Simulation summary

Formula, Symmetry, Case, Theory, Remark, Result, experiment
Al1 Mg1 Pt2 Sr1, I-4m2, -, optPBE-vdW, -, formation energy -1.0 eV per atom, -
Ti2V2C3, I4/mmm, -, r2SCAN, -, formation energy -0.7 eV per atom, -
Ga3B2P3Sb2, R3m, +0.5% biaxial strain in the (0001) plane, PET-OMAD-S (machine-learned potential), without LO-TO splitting, highest zone-center phonon frequency 687 cm⁻¹, -
AuPSe4, P-1, -, r²SCAN+D3(BJ), -, hole mass (harmonic mean over directions) 1.478 m_e, -
Bi1 Ca1 O6 Sb1 Sr1, R3, -, LDA, -, mean electron effective mass 0.55 electron masses, -
MgPb2SnTe3S, Pm, -, HSE06, -, volume 31 Å³ per atom, -
Br4 Cs1 O1 Ta1, C2, -, r2SCAN, -, mean distance from Br to its nearest neighbour 2.551 Å, -
Al1 Cu2 In1 S2 Se2, P1, -, MACE-MPA-0 (machine-learned potential), -, volume 22 Å³ per atom, -
Cu2VTeS3, Cm, -, rVV10, -, volume 23 Å³ per atom, -
Gd1 Li1 O2, R-3m, -, r2SCAN, without LO-TO splitting, highest zone-center phonon frequency 791 cm⁻¹, -
CaZn3Ge, I4mm, -, PBEsol, -, formation energy -0.4 eV per atom, -
B2 NiMn, Pm-3m, +4.5% axial strain along [111] at fixed cross-section, HSE06, without LO-TO splitting, highest zone-center phonon frequency 250 cm⁻¹, -
S3 Ti1, Cmcm, -1.5% biaxial strain parallel to (010), r²SCAN+D3(BJ), -, longest distance from S to its first shell of neighbours 2.612 Å; strain normal to the (010) plane 0.598 %, -
Al2 Ga2 N3 P1, Cmm2, +1.5% biaxial strain parallel to (001), PET-MAD-S 1.6 (machine-learned potential), without LO-TO splitting, highest zone-center phonon frequency 619 cm⁻¹, -
Hf2 S2 Se4 Zr1, P3m1, -, SCAN+rVV10, -, mean electron effective mass 0.61 electron masses, -
Au4 Pd1 Sn1, C2/m, -, BEEF-vdW, -, density of states within about 0.2 eV of the Fermi level 0.354 states/eV per atom, -
As1 La1 Mg1 O1, P4/nmm, -, HSE06, -, formation energy -2.2 eV per atom, -
Al1 As4 Ga5 P2, R3, under uniaxial strain of +2.4% in the [1-100] direction, PBEsol, -, lowest optical phonon at the zone centre (negative if imaginary) 60.38 cm⁻¹, -
Ge1 Sr1 Ti1, P4/nmm, -, SevenNet-0 (machine-learned potential), doubtful: it relaxed to a cell whose proportions differ from the given one's by over 8%; without LO-TO splitting, highest zone-center phonon frequency 244 cm⁻¹, -
Na1 S1, P-6m2, -, PBEsol, -, calculated smallest direct gap 1.332 eV, -
Cu5 Pt1, P2/m, -, SevenNet-l3i5 (machine-learned potential), -, highest zone-centre vibration of the computed cell 252.8 cm⁻¹, -
Cu1 Ga1 Ir1 Pd1, F-43m, +1% biaxial strain parallel to (001), HSE06, -, calculated band gap 0.0 eV, -
Ga4 Pt1 Zn3, P4/mmm, -, r2SCAN, -, formation energy 0.0 eV per atom, -
CuIn2SbSe2, I-4m2, -, PBEsol, -, volume 27 Å³ per atom, -
Ag1 Pd1, Pm-3m, -, r2SCAN, -, mean Fermi velocity 5.316 10⁵ m/s, -
Cu1 Mg2 Sc1, I4/mmm, -, PBEsol, -, bulk modulus 57 GPa, -
Li1 Sb1 Sr1, P4/nmm, -, SOGGA, -, volume 27 Å³ per atom, Li1 Sb1 Sr1 (Pnma): volume 27.29 Å³/atom (diffraction)
TaV3CN3, P4mm, -, LDA, doubtful: it includes the strain energy of another functional's geometry, formation energy -1.1 eV per atom, -
Ba1 O3 Zr1, I4/mcm, sheared by +3% between the [110] and [001] axes, PBEsol, -, static dielectric constant 54, "unstrained Ba1 O3 Zr1 (cubic perovskite, Pm-3m): static permittivity 40 (ceramic, 10 K, dielectric spectroscopy)"
Al1 Ga4 Ni6 Sn1, I4/mmm, -, MACE-MPA-0 (machine-learned potential), -, shear modulus (Hill average) 27.67 GPa; Young's modulus (Hill average) 78.15 GPa; elastic constant C11 214.7 GPa; elastic constant C12 90.15 GPa; elastic constant C13 142.5 GPa; elastic constant C33 155.6 GPa, -
Pd5 Ru1, P-62m, under uniaxial strain of +3% in the [11-20] direction, HSE06, without LO-TO splitting, highest zone-center phonon frequency 213 cm⁻¹, -
TeSe2, C2, -0.8% uniaxial strain along [010], r²SCAN+D3(BJ), -, lowest optical phonon at the zone centre (negative if imaginary) 103.7 cm⁻¹, -